orthorhombic intermetallic SrYGa2 in Amm2, in the SrCaGa2 lattice by SCAN+rVV10 → calculated bandgap energy 0.00 eV
tetragonal scheelite BiO4V in I4_1/a by DFT-HSE06 → calculated bandgap energy 3.41 eV
monoclinic magnesium vanadium oxide MgV2O6 in C2/m by PBEsol+U (remark: doubtful: this method may have relaxed the cell to another structure than the given one) → calculated bandgap energy 2.83 eV
orthorhombic indium aluminum antimonide InAl3Sb4 in Amm2 by M11 → calculated bandgap energy 5.14 eV
tetragonal intermetallic InSn in P4/mmm by HSE12s → calculated bandgap energy 0.00 eV; vs experiment: InSn (phase not stated): band gap 0 eV (a metal, no gap)
Sn2Ge3S2Te3 in Cm, -1% uniaxial strain along [100] by DD-r2SCANH → calculated bandgap energy 0.78 eV
rhombohedral intermetallic Na5Ga2 in R-3m by DFT (LDA) → calculated bandgap energy 0.00 eV
rhombohedral scandium indium nitride Sc4In3N7 in R3m, ε_[0001] = -3%, uniaxial by BEEF-vdW → calculated bandgap energy 0.98 eV
tetragonal magnesium selenide MgSe in P4_2/mnm, +1.6% (100) biaxial strain, out-of-plane dimension fixed by evGW@r2SCAN → calculated bandgap energy 4.75 eV; vs experiment: unstrained MgSe (zinc blende, F-43m): band gap 4.05 eV (300 K)
NaBO2 in Cmc21, +1.5% uniaxial strain along [010] by GLLB-SC → calculated bandgap energy 8.80 eV
tetragonal AsCa2NaO in P4/mmm by mBJ → calculated bandgap energy 1.68 eV
CsNaZnS2 in C2/c by DFT-HSE06 → calculated bandgap energy 3.53 eV
trigonal sodium lithium beryllium antimonide NaLiBe2Sb2 in P-3m1 by HSE12s → calculated bandgap energy 1.32 eV
orthorhombic barium strontium oxide BaSr3O4 in Cmmm by DD-r2SCANH → calculated bandgap energy 5.37 eV
SrCaPd2Ga2 in P-3m1, on the lattice of SrCaAu2Ga2 by DFT-HSE06 → calculated bandgap energy 0.00 eV
rhombohedral AsCuSeSi in R3m, in the CuSiAsS lattice by DFT-PBEsol → calculated bandgap energy 0.00 eV
rhombohedral intermetallic SrNiCu2 in R-3m by DFT-r2SCAN → calculated bandgap energy 0.00 eV
orthorhombic Ca3GeO in Imma, (001)-plane biaxial strain: +1.5% by DFT-HSE06 → calculated bandgap energy 0.59 eV; vs experiment: Ca3GeO (Imma): optical gap 0.8 eV (from a Tauc plot for a direct gap, at room temperature, by diffuse reflectance, on a pressed powder)
orthorhombic Al2As3B in Imm2, (100)-plane biaxial strain: +0.5% by DFT-r2SCAN → calculated bandgap energy 1.08 eV
orthorhombic magnesium cadmium zinc telluride Mg2CdZn2Te5 in Imm2 by DD-r2SCANH → calculated bandgap energy 2.71 eV
cubic Li3S4Sb in P-43m, (001)-plane biaxial strain: +0.5% by DFT-HSE06 → calculated bandgap energy 2.29 eV
Y4Ge2Br3Cl in Cm by HSE06+D3(BJ) → calculated bandgap energy 0.39 eV
tetragonal AlIn4PSb4 in I-4m2 by DFT-HSE06 → calculated bandgap energy 0.60 eV
triclinic cobalt rhodium indium oxide CoRhIn2O8 in P-1 by AM05 → calculated bandgap energy 0.00 eV